Benchmark for akimotoite (MgSiO3) (R-3)

Transverse speed of sound: measured: 5.89 km/s (akimotoite); 5.84 km/s (Brillouin scattering); 5.9 km/s (ilmenite, 298 K, VRH aggregate from single-crystal moduli) | calculated: DFT (r2SCAN) 5.94 km/s; PET-OMat-S (machine-learned potential) 5.674 km/s; DFT-PBEsol 5.773 km/s; PET-MAD-S 1.6+D3(BJ) (machine-learned potential) 5.988 km/s; SevenNet-0 (machine-learned potential) 5.47 km/s; PET-OMAD-S (machine-learned potential) 5.753 km/s; DFT-PBE 5.64 km/s; PET-MAD-S 1.6 (machine-learned potential) 5.922 km/s; rigid-ion Morse (force field) 4.617 km/s; DFT (LDA) 5.86 km/s
Lattice constant a: measured: 4.72 Å (ilmenite); 4.728 Å (ilmenite type) | calculated: optB86b-vdW 4.765 Å; DFT (r2SCAN) 4.73 Å; DFT-PBE 4.783 Å; r2SCAN+rVV10 4.724 Å; r2SCAN+D4 4.721 Å; DFT-PBEsol 4.748 Å; BEEF-vdW 4.789 Å; revPBE 4.81 Å; PBE0 4.724 Å; hybrid DFT (HSE06) 4.724 Å; r2SCANh 4.717 Å; DFT (LDA) 4.701 Å; BLYP 4.809 Å; MS2 4.731 Å
Bulk modulus: measured: 208 GPa (Brillouin scattering); 210 GPa (akimotoite, isothermal, from P-V-T fit) | calculated: DFT (LDA) 215 GPa; rVV10 190 GPa; PBE0 213 GPa; optB88-vdW 197 GPa; SevenNet-0 (machine-learned potential) 181.8 GPa; vdW-DF-cx 197 GPa; DFT-PBEsol 202.2 GPa; DFT (r2SCAN) 212 GPa; revTPSS 201 GPa; revPBE+D3 200 GPa; PET-MAD-S 1.6 (machine-learned potential) 201.2 GPa; HSE06+D3 225 GPa; B3LYP 203 GPa; DFT-PBE 188.3 GPa
C33: measured: 382 GPa (ilmenite structure, 298 K) | calculated: RPBE 316 GPa; optB88-vdW 349 GPa; DFT (LDA) 372 GPa; PET-MAD-S 1.6+D3(BJ) (machine-learned potential) 384.6 GPa; PBE0 375 GPa; r2SCAN+rVV10 382 GPa; r2SCAN+D3 386 GPa; DFT-PBE 334.3 GPa; hybrid DFT (HSE06) 375 GPa; vdW-DF3-opt2 349 GPa; DFT (r2SCAN) 377 GPa; rigid-ion Morse (force field) 353.9 GPa; HSEsol 383 GPa; BEEF-vdW 337 GPa
C44: measured: 106 GPa (ilmenite structure, 298 K); 104 GPa (single crystal, Brillouin spectroscopy at room conditions) | calculated: LAK 109 GPa; optB88-vdW 99.9 GPa; revPBE 85.3 GPa; vdW-DF2 84.7 GPa; r2SCAN+D3 114 GPa; SevenNet-0 (machine-learned potential) 86.22 GPa; DFT (LDA) 111 GPa; DFT (r2SCAN) 109 GPa; DFT-PBE 91.5 GPa; HSEsol 112 GPa; r2SCAN+D4 112 GPa; PBE0 106 GPa; DFT-PBEsol 102.7 GPa; hybrid DFT (HSE06) 106 GPa